Simulation summary

InAgPdRe in F-43m; r²SCAN; atomic volume: 17.0 Å3/atom
rock-salt LaAs in Fm-3m; GGA-PBE; atomic volume: 29.7 Å3/atom; vs experiment: volume = 29.09 Å³/atom (diffraction)
NiTi3Si4 in Pmm2, at 16 GPa; r²SCAN; atomic volume: 12.3 Å3/atom
Sr2HfNbO6 in P4/mmm, at 6 GPa; SevenNet-0 (machine-learned potential); atomic volume: 13.5 Å3/atom
Zr2HfCo6Si6 in C2/m, +1% biaxial strain in the (100) plane; GGA-PBE; atomic volume: 13.6 Å3/atom
β-FeB in Pnma, +0.75% uniaxial strain along [010]; GGA-PBE; atomic volume: 8.0 Å3/atom; vs experiment: unstrained FeB (Pnma): volume = 8.23 Å³/atom (300 K, diffraction)
Ru6La2SiGe3 in P-6m2, -1.2% biaxial strain in the (0001) plane; GGA-PBE; atomic volume: 17.5 Å3/atom
GeSi7C8 in P3m1; GFN1-xTB (tight binding); atomic volume: 11.4 Å3/atom
AlCsSiO4 in P1; DFT-LDA; atomic volume: 15.3 Å3/atom; vs experiment: AlCsSiO4 (Pna21): volume = 16.22 Å³/atom (diffraction)
Sr2ScTe3F in I4mm, at 3 GPa; SevenNet-l3i5 (machine-learned potential); atomic volume: 31.1 Å3/atom
OsSb2 in Pnnm; GGA-PBEsol; atomic volume: 21.3 Å3/atom; vs experiment: volume = 20.95 Å³/atom (diffraction)
AlGa2AsSb2 in Imm2, -3% biaxial strain in the (001) plane; PET-MAD-S 1.6 (machine-learned potential); atomic volume: 26.0 Å3/atom
BiMoI in P-6m2; rev-vdW-DF2; atomic volume: 25.7 Å3/atom
In2Ca in P63/mmc; GGA-PBEsol; atomic volume: 26.0 Å3/atom
SnWSe4 in P3m1; DFT-LDA; atomic volume: 22.1 Å3/atom
CdZnMg8O10 in R-3m; MACE-MPA-0 (machine-learned potential); atomic volume: 10.1 Å3/atom
tausonite (TiSrO3), +0.8% uniaxial strain along [110]; GGA-PBE; atomic volume: 12.3 Å3/atom; vs experiment: unstrained TiSrO3 (Pm-3m): volume = 11.85 Å³/atom (diffraction)
GeSiO4 in C2, +1.6% biaxial strain in the (001) plane; GGA-PBEsol; atomic volume: 16.1 Å3/atom
HfN in P63/mmc; AM05; atomic volume: 11.4 Å3/atom; vs experiment: HfN (Fm-3m): volume = 11.53 Å³/atom (diffraction)
CoPdOS in R3m, -1% biaxial strain in the (11-20) plane; GGA-PBE; atomic volume: 13.2 Å3/atom
Al2InBN4 in P3m1; TPSS; atomic volume: 10.7 Å3/atom
Ga2NiO4 in R3m, +2.25% uniaxial strain along [0001]; PET-OMat-S (machine-learned potential); atomic volume: 10.8 Å3/atom
Ni4Sc5Ge2Si4 in Immm; GGA-PBE; atomic volume: 15.7 Å3/atom
Cd8S5Se3 in Pm, +1% uniaxial strain along [001]; PET-MAD-S 1.6 (machine-learned potential); atomic volume: 26.6 Å3/atom
Al3Ga5N8 in Cm, -1.5% uniaxial strain along [001]; SevenNet-l3i5 (machine-learned potential); atomic volume: 11.2 Å3/atom
GeSi5 in C2/m, -1.5% uniaxial strain along [001]; GGA-PBE; atomic volume: 20.7 Å3/atom
In3Ag in P4/mmm; MACE-MPA-0 (machine-learned potential); atomic volume: 24.3 Å3/atom
Zn2Cd3Se5 in R3m, +0.5% biaxial strain in the (11-20) plane; SevenNet-0 (machine-learned potential); atomic volume: 27.5 Å3/atom
zinc-blende ZnS, +3% biaxial strain in the (001) plane; GGA-PBE; atomic volume: 20.5 Å3/atom; vs experiment: unstrained ZnS (F-43m): volume = 19.84 Å³/atom (diffraction)
ZnNaAs in P4/nmm; revPBE; atomic volume: 21.6 Å3/atom
γ-Ge3N4, +1.5% biaxial strain in the (001) plane; GGA-PBEsol; atomic volume: 10.1 Å3/atom
Ti2CoCu in Pm; GGA-PBEsol; atomic volume: 13.2 Å3/atom